Calculated properties

DFT (PBE) gives V₂TiHfSi₄ (Pm, #6) (remark: doubtful: it includes the strain energy of another functional's geometry) a formation energy from the elements of -0.56 eV per atom.
DFT (PBEsol) predicts that fcc palladium has a compression modulus of 206 GPa. Experiment gives it a bulk modulus of 180.8 GPa (298 K, isothermal).
PET-OMat-S (machine-learned potential) gives Al₃CuNi (P3m1, #156) a formation energy from the elements of -0.43 eV per atom.
DFT (PBE) gives AlGaP₂ (P3m1, #156) (P3m1 ordering, 50% unlike pairs) a mean atomic volume of 20.9 Å3/atom.
r2SCAN meta-GGA predicts that NiCu (Pm-3m) (remark: doubtful: it includes the strain energy of another functional's geometry) has a total-energy difference E − E_P4/nmm of 91.65 meV/atom.
HSE06@PBE gives an atomically thin sheet of Bi₂Br₃I₃ (+4.8% in-plane uniaxial strain perpendicular to the shortest lattice vector) a calculated energy band gap of 3.34 eV.
DFT (PBE) gives Fe₆Tb₂SrAs₆ (Immm, #71) a unit-cell parameter a of 3.991 Å, a unit-cell edge length b of 10.30 Å and a lattice parameter c of 12.00 Å.
DFT (PBEsol) predicts that VO2 (Pnma) has a distance from V to its farthest first-shell neighbor of 1.940 Å.
DFT (PBE) predicts that CoMnSb₂As₂ (Pm, #6) has a unit-cell parameter a of 5.485 Å, a unit-cell edge length b of 3.270 Å, a lattice parameter c of 6.284 Å, a volumetric mass density of 7.475 g/cc, an average nearest-neighbor distance of 2.443 Å and a lattice parameter β (conventional cell) of 90.14 deg.
PET-OMAD-S (machine-learned potential) gives NbGe2 (Cmcm) a mean atomic volume of 16.2 Å3/atom.
GW (G₀W₀@PBE) gives GaIn₃P₄ (P4̄3m, #215) a calculated minimum direct band gap of 1.377 eV. In experiments on In0.75Ga0.25P (P63mc), the band gap is 1.6 eV (nanostructure, 10 K, photoluminescence assigned to band-to-band emission).
DFT (PBE) predicts that Hf6Co7Zn16 (Fm-3m) has a unit-cell parameter a of 11.93 Å.
CHGNet 0.3.0 (machine-learned potential) predicts that cubic double perovskite strontium aluminum tantalate has a mean atomic volume of 12.2 Å3/atom.
DFT (PBE) gives nickelskutterudite (NiAs3) (Im-3) a mean atomic volume of 19.0 Å3/atom.
PBE+D3(BJ) gives In2SbBi (R3m) (-1.6% biaxial strain in the (0001) plane) a mean atomic volume of 36.2 Å3/atom.
DFT (PBE) gives W₂V₄RuTiO₂₀ (Pm, #6) (ε_[001] = -1.2%, uniaxial) a mean atomic volume of 15.8 Å3/atom.
DFT (PBEsol) predicts that ScTi6V (P-6m2) has a mean atomic volume of 16.9 Å3/atom.
r2SCAN meta-GGA predicts that CoMgO₂ (R3̄m, #166) (remark: doubtful: it includes the strain energy of another functional's geometry) has a formation energy from the elements of -2.02 eV per atom.
HSEsol predicts that a sheet of Ga4Se3S (+1% biaxial strain in its plane) has an electron affinity χ of 3.62 eV.
MACE-MPA-0 (machine-learned potential) predicts that GaAlNP (Cm) has a mean atomic volume of 15.4 Å3/atom.
DFT (PBEsol) gives Nb₂HfN₃ (P3̄m1, #164) (same cell size and shape as TiNb₂N₃) a mean density of states in a window of roughly ±0.2 eV centred on E_F of 0.368 states/eV per atom.
PET-MAD-S 1.6 (machine-learned potential) predicts that La2HfN2S2 (P-6m2) (remark: without LO-TO splitting) has a maximum zone-center phonon frequency (no LO-TO splitting) of 508 cm⁻¹.
DFT (PBEsol) predicts that CuY₂KS₄ (Cmcm, #63) (-0.5% biaxial strain parallel to (001)) has a unit-cell parameter a of 3.880 Å, a unit-cell edge length b of 13.26 Å, a lattice parameter c of 13.56 Å, a volumetric mass density of 3.893 g/cc, an average nearest-neighbor distance of 2.549 Å and a shortest K–neighbor distance in the first coordination shell of 3.046 Å. When CuY2KS4 (Cmcm) is measured, a = 3.947, b = 13.345, c = 13.668 Å (diffraction, on the paper's own axes).
DFT (PBE) predicts that a sheet of CdCl2 has an ionization energy of 8.05 eV.